Simulation summary

| Crystal | Space group | System | Theory | Remark | Result | observed |
|---|---|---|---|---|---|---|
| Rb₂CaH₄ | - | slab cut parallel to the (001) plane, ≈15 Å thick, H → Br substitution at the outermost H sites | HSE06 | - | computed Eg 4.80 eV | - |
| Cd₂Hg₂SeTe₃ | R3m | (112̄0) facet, slab thickness = 4.6 Å | r²SCAN | - | VBM depth below vacuum 5.47 eV | - |
| RhPb₂ | I4/mcm | - | PBEsol | - | mean density of states in a window of roughly ±0.2 eV centred on EF 0.542 states/eV per atom | - |
| NbW₃Se₈ | Pmm2 | neutral v_{Se} (site 1 of 4), calculated in a cell of 24 atoms | GFN1-xTB (tight binding) | - | mean density of states in a window of roughly ±0.4 eV centred on EF 0.192 states/eV per atom | - |
| Al₄P₃As | Amm2 | Sn_{P} (site 2 of 2), site fraction 1/18 | HSE06 | doubtful: the result may have an error that comes from the set-up or the analysis | computed largest energy gap near the Fermi level 0.689 eV | - |
| Zn₄CdS₄Se | Cm | - | r²SCAN | - | formation energy per atom -0.91 eV per atom | - |
| Li2SiO3 | Cmc21 | neutral Li-on-Si antisite, 48-atom cell, from the pure elements | r²SCAN | - | ΔEf 10.33 eV | - |
| Ge₂Sb₂S₅ | P3̄m1 | 2D slab, 2 layers thick | rev-vdW-DF2 | - | energy of cleavage 0.31 J m-2 | - |
| Cs₆O₂ICl | P6̄m2 | (112̄0) facet, slab thickness = 8.1 Å | HSE06@PBE | - | computed Eg 2.75 eV | - |
| Ag₄AuBi | C2 | - | PET-OMat-S (machine-learned potential) | - | formation energy per atom 0.04 eV per atom | - |
| monoclinic indium monoselenide | - | 2D slab, 2 layers thick | PBE+D3 | - | computed Eg 1.48 eV | InSe (gamma, layered, R3m): optical gap = 1.69 eV (few layers, 3 layers, 300 K, photoluminescence) |
| beta-silicon nitride | - | (0001) facet, slab thickness = 7.3 Å | HSE03 | - | VBM depth below vacuum 6.47 eV | - |
| hexagonal La2O3 | P-3m1 | F substituting for O (4-fold site), 1 in 18 | PBEsol | - | a 3.910 angstrom; unit-cell edge length c 6.042 angstrom; mean dopant-site bond length (CN = 4) 2.473 angstrom; lattice volume change on a per-atom basis 0.404 % | - |
| AlBNSb | R3m | (112̄0) facet, slab thickness = 6.8 Å | PBEsol | - | surface energy per unit area 0.58 J m-2 | - |
| Bi₂Sb₄Se₆Te₃ | C2/m | 2D slab, 2 layers thick | PBEsol+D3(BJ) | - | effective mass of electrons 0.10 m_0 | - |
| ZrGa3 | I4/mmm | (100) surface, 5.9 Å film | LDA | - | mean density of states in a window of roughly ±0.2 eV centred on EF 0.550 states/eV per atom | - |
| Ru₂GaAl | P4/mmm | - | WC | doubtful: it includes the strain energy of another functional's geometry | formation energy per atom -0.47 eV per atom | - |
| InGaNAs | P3m1 | neutral As vacancy (next to 4 In), 32-atom cell | PBEsol | - | mean radial displacement of the defect's first coordination shell (positive outward) -0.248 angstrom; maximum host-atom displacement 0.349 angstrom | - |
| Ag2CuAl | P3m1 | - | PBE | doubtful | Fermi-surface average of vF 9.529 10⁵ m/s | - |
| In₂Al₃As₅ | Cm | Sn_{As} (site 2 of 3), site fraction 1/15 | SCAN | doubtful: it includes the strain energy of another functional's geometry | substitution energy 1.99 eV | - |
| MgZnSe₂ | P4̄m2 | - | WC | - | effective mass of electrons 0.14 m_0 | - |
| TaWMo₂ | Cmm2 | (0 1 0) facet, slab thickness = 11.4 Å | PBE | - | surface energy per unit area 2.83 J m-2 | - |
| KSbSe2 | P2/c | (001) surface, 18.8 Å film | rev-vdW-DF2 | - | VBM depth below vacuum 4.96 eV | - |
| Ag₂In | R3m | (112̄0) facet, slab thickness = 7.6 Å | LDA | - | mean nearest-neighbour (NN) spacing 2.753 angstrom; distance between the top and bottom atomic planes of the slab 6.519 angstrom; minimum interatomic distance 2.723 angstrom | - |
| Sn₂Ge₂S₅Se₃ | - | 2D slab | rSCAN | doubtful | electron affinity (EA) 5.57 eV | - |
| rutile MgF2 | P42/mnm | Au substituting for Mg, under +1.5% of biaxial strain in the (001) plane, 1 in 8 | PBE | - | a 4.754 angstrom; unit-cell edge length c 3.173 angstrom; mean dopant-site bond length (CN = 6) 2.267 angstrom; lattice volume change on a per-atom basis 3.756 % | - |
| Ga₃AsSb₂ | P3m1 | neutral Gaᵢ, 24-atom cell, chemical potentials of the pure elements | RPBE | doubtful: it includes the strain energy of another functional's geometry | ΔEf 2.11 eV | - |
| In₂Al₂As₃Sb | Amm2 | - | MACE-MPA-0 (machine-learned potential) | - | formation energy per atom -0.28 eV per atom | - |
| Ba₂SrTi₃O₉ | P3̄m1 | - | PBE | - | bulk modulus B 165 GPa | - |
| Y₂CoGa₈ | P4/mmm | - | r²SCAN | - | mean density of states in a window of roughly ±0.4 eV centred on EF 0.324 states/eV per atom | - |
| B2 ScAl | - | (1 1 0) facet, slab thickness = 7.1 Å | RPBE | - | vacuum work function 3.84 eV | - |
| ZrTa₂ | I4/mmm | (1 0 0) facet, slab thickness = 8.4 Å | PET-MAD-S 1.6 (machine-learned potential) | - | surface energy per unit area 2.27 J m-2 | - |